First-principles data

HfZr2TaSe8 (space group P2/m), +1.6% uniaxial strain along [100] | rev-vdW-DF2 | volume: 24 A^3/atom
Ni8N (space group Fm-3m, No. 225), treated as non-magnetic | PBEsol | volume: 10 A^3/atom
ordered Sr2CaSn0.5Ge0.5Se4 (space group C2/m, No. 12) | r2SCAN | volume: 28 A^3/atom
Sr4AuCu3 (space group Pmm2) | MACE-MPA-0 (machine-learned potential) | volume: 29 A^3/atom
C6H5NO3 (space group P21/m), at 1 GPa | PET-OMAD-S+D3(BJ) (machine-learned potential) | volume: 9 A^3/atom; vs measured: C6H5NO3 (P21/m) at ambient pressure: volume = 9.91 Å³/atom (125 K, diffraction)
orthorhombic iron disilicide, at p = 6 GPa | r2SCAN | volume: 12 A^3/atom; vs measured: FeSi2 (Cmce) at ambient pressure: volume = 12.54 Å³/atom (diffraction)
PdAu (space group R-3m), +1.5% biaxial strain in the (11-20) plane | PET-OMAD-S (machine-learned potential) | volume: 16 A^3/atom
vanadyl phosphate (space group P4/nmm, No. 129), initial symmetry P4/nmm | LDA+U | volume: 11 A^3/atom; vs measured: VPO5 (Pnma): volume = 11.87 Å³/atom (diffraction)
CaFeNiSi2 (space group I-4m2, No. 119), -1% isotropic strain within the (001) plane | MACE-MPA-0 (machine-learned potential) | volume: 15 A^3/atom
C6H10Cl4N4Pt (space group P-1, No. 2), at p = 1.5 GPa | HSE06+D3 | volume: 12 A^3/atom; vs measured: C6H10Cl4N4Pt (P-1) at ambient pressure: volume = 12.15 Å³/atom (293 K, diffraction)
Nb3Fe8Zn (space group P3m1) | HISS (remark: not the ground state; doubtful) | volume: 14 A^3/atom
yttrium disulfide (space group P21/c, No. 14) | PET-OMat-S (machine-learned potential) | volume: 20 A^3/atom
TiMoPtSi3 (space group Amm2, No. 38) | PBEsol | volume: 14 A^3/atom
ordered HgPb2Se0.5Te2.5 (space group P3m1, No. 156) | HSE06 | volume: 42 A^3/atom
Zn4O3S (space group I-42m, No. 121) | MACE-MPA-0 (machine-learned potential) | volume: 14 A^3/atom
Nb2N (space group P42/mnm) | MACE-MPA-0 (machine-learned potential) | volume: 14 A^3/atom